Calculated properties

rhombohedral CaSnN2 [No. 166] was studied in r2SCAN+rVV10, where its atomic volume equals 13.0 Å³ per atom.
Within r2SCAN, CuRe<sub>4</sub>Ta<sub>12</sub>S<sub>4</sub> [P-42m] is found to have an atomic volume of 16.7 Å³ per atom.
GdI<sub>2</sub> [P-3m1] was studied in r2SCAN+rVV10, where its atomic volume equals 37.0 Å³ per atom.
PtSO<sub>4</sub> [Im-3m] was studied in r2SCAN, where its atomic volume equals 20.5 Å³ per atom.
Within r2SCAN, alpha-quartz SiO2 [P3221] is found to have an atomic volume of 12.6 Å³ per atom. In the lab, it shows a volume of 12.57 Å³/atom (diffraction).
In8Te [P-3m1] was studied in r2SCAN+rVV10, where its atomic volume equals 27.8 Å³ per atom.
Al<sub>2</sub>ScGdO<sub>6</sub> [Pmc2<sub>1</sub>] was studied in r2SCAN, where its atomic volume equals 9.9 Å³ per atom.
spinel ZnFe2O4 [Fd-3m] was studied in r2SCAN+U, where its atomic volume equals 10.8 Å³ per atom. When it is measured, the volume is 10.74 Å³/atom (diffraction).
Within r2SCAN+rVV10, NaLa3GeTe3 [I4132] is found to have an atomic volume of 33.1 Å³ per atom.
Within r2SCAN, Ga<sub>2</sub>Pt<sub>6</sub>Mg<sub>3</sub>Sb [I4/mmm] is found to have an atomic volume of 16.5 Å³ per atom.
MgSiN [P-3m1] was studied in r2SCAN, where its atomic volume equals 13.5 Å³ per atom.
Within r2SCAN, CdRb<sub>2</sub>O<sub>2</sub> [P-62m] is found to have an atomic volume of 24.4 Å³ per atom.
Within r2SCAN+rVV10, Li2BiTaO6 [Pc] is found to have an atomic volume of 10.9 Å³ per atom.
cubic InAgCs<sub>2</sub>Cl<sub>6</sub> was studied in HSEsol, where its atomic volume equals 28.1 Å³ per atom. Measurements on it find a volume of 28.68 Å³/atom (213 K, diffraction).
Cs13Pd5C12 [R-3] was studied in r2SCAN, where its atomic volume equals 32.5 Å³ per atom.
Within r2SCAN, cubic Li<sub>2</sub>S is found to have an atomic volume of 15.3 Å³ per atom. When it is measured, the volume is 15.62 Å³/atom (diffraction).
Ti<sub>3</sub>Mg<sub>2</sub>Se<sub>8</sub> [P2<sub>1</sub>3] was studied in r2SCAN, where its atomic volume equals 23.8 Å³ per atom.
GaMgY<sub>4</sub>Si<sub>2</sub> [I4/mcm] was studied in r2SCAN, where its atomic volume equals 23.7 Å³ per atom.
TcTiO<sub>4</sub> [P-42<sub>1</sub>m] was studied in r2SCAN, where its atomic volume equals 10.8 Å³ per atom.
Ti<sub>5</sub>In<sub>2</sub>O<sub>11</sub> [P-1] was studied in r2SCAN+U+rVV10, where its atomic volume equals 16.6 Å³ per atom.
Ba16SrV7I48 [P-1] was studied in r2SCAN+U+rVV10, where its atomic volume equals 39.9 Å³ per atom.
Re<sub>2</sub>Ta<sub>3</sub> [I4/mmm] was studied in revTPSS, where its atomic volume equals 16.2 Å³ per atom.
Al<sub>2</sub>Rh<sub>4</sub>CsSi<sub>2</sub> [P4/mmm] was studied in r2SCAN, where its atomic volume equals 19.3 Å³ per atom.
SnPbCa<sub>3</sub>As<sub>2</sub>Se<sub>2</sub> [R-3m] was studied in r2SCAN+rVV10, where its atomic volume equals 27.0 Å³ per atom.